| compound | space group | system | theory | remark | result | lab value |
|---|---|---|---|---|---|---|
| SrInZn2Ga | Imm2 | - | PBEsol | - | longitudinal sound velocity vl (polycrystalline) 3.991 km/s; polycrystalline shear wave velocity 2.290 km/s; θD^el 273.2 K | - |
| ordered BaHf0.5Ti0.5RhAs2 | C222 | - | r²SCAN+SOC | - | electronic density of states near the Fermi level (within about 0.2 eV) 0.408 states/eV per atom | - |
| InB2N2P | I-4m2 | - | PET-OMAD-S (machine-learned potential) | - | bulk modulus 179 GPa | - |
| Nb4MoC2N3 | P-6m2 | - | r2SCAN | - | electronic density of states near the Fermi level (within about 0.2 eV) 0.340 states/eV per atom | - |
| ZnInGa | P4/nmm | - | HSE06 | - | ΔEf 0.06 eV atom⁻¹ | - |
| MgMnO3 | R-3 | - | r2SCAN | not the ground state | density ρ 4.392 g/cc; ⟨dNN⟩ 1.913 Å; unit cell dimension a 4.931 Å; lattice parameter c 13.71 Å; mean bond length between the Mg site and its 6 nearest neighbours 2.090 Å | a = 4.943, c = 13.725 Å (powder neutron diffraction) |
| Sc2O3 | R-3 | - | PBEsol | - | volume 12.1 A^3/atom | Sc2O3 (Ia-3): volume = 11.80 Å³/atom (diffraction) |
| YPd2Ge2 | I4/mmm | +1% strain applied along the [100] axis | PET-OMat-S (machine-learned potential) | - | volume 18.6 A^3/atom | - |
| V2Co | I4/mcm | - | r2SCAN | - | volume 12.4 A^3/atom | - |
| TiNi5Sb | P4/mmm | - | PBEsol | - | bulk modulus 171 GPa | - |
| zinc telluride | F-43m | - | DSH | - | theoretical minimum direct energy gap 2.464 eV | band gap = 2.3 eV (300 K) |
| elemental fluorine | I4/m | - | rVV10 | without LO-TO splitting | highest phonon wavenumber at q = 0 (without LO–TO splitting) 927 cm-1 | - |